Zr₂HfCN₂(10-10) slab (P-3m1), 11.2 Å slab / DFT (PBEsol) / work function 3.6 eV
Au3In2Bi (C2/m), (010) surface, 5.4 Å film / PBEsol+D3(BJ) / work function 4.4 eV
rhombohedral graphite (C) (R-3m), freestanding sheet, 2 monolayers / vdW-DF-C09 (remark: doubtful) / work function 4.5 eV; vs experiment: C (P63/mmc): work function = 4.8 eV (film, 7 layers, Kelvin probe force microscopy in ultra-high vacuum)
HfSe, film with its surfaces parallel to the (11-20) planes, roughly 9 Å in thickness, outermost Se sites occupied by Te / LDA+SOC / work function 3.9 eV
body-centered cubic Mo(001) slab, 7.9 Å slab / WC / work function 4.0 eV; vs experiment: work function = 4.5 eV (single crystal, (001) face, thermionic emission)
Sn₄PbSe₅(100) slab (I4/mmm), 6.3 Å slab / DFT (PBEsol) / work function 4.2 eV
CrVP₂Se₈ (C2), freestanding sheet, 2 monolayers / DFT-LDA / work function 5.2 eV
MnFe (Pm-3m), (110) surface, 3.9 Å film / r2SCAN meta-GGA (remark: doubtful) / work function 4.4 eV
HfSeTe (P3m1), freestanding sheet, 3 monolayers / DFT-LDA (remark: doubtful) / work function 5.0 eV
ZrBeB, film with its surfaces parallel to the (11-20) planes, about 8 Å thick, orientation given in the ordered crystal's axes, with magnesium in place of the outermost beryllium / DFT (PBEsol) / work function 3.8 eV
NiCoGeSi(100) slab (P2₁), 9.0 Å slab / r2SCAN meta-GGA / work function 4.8 eV
Ti2Ni2GeSi (Pmn21), (100) surface, 7.3 Å film / optB88-vdW / work function 4.3 eV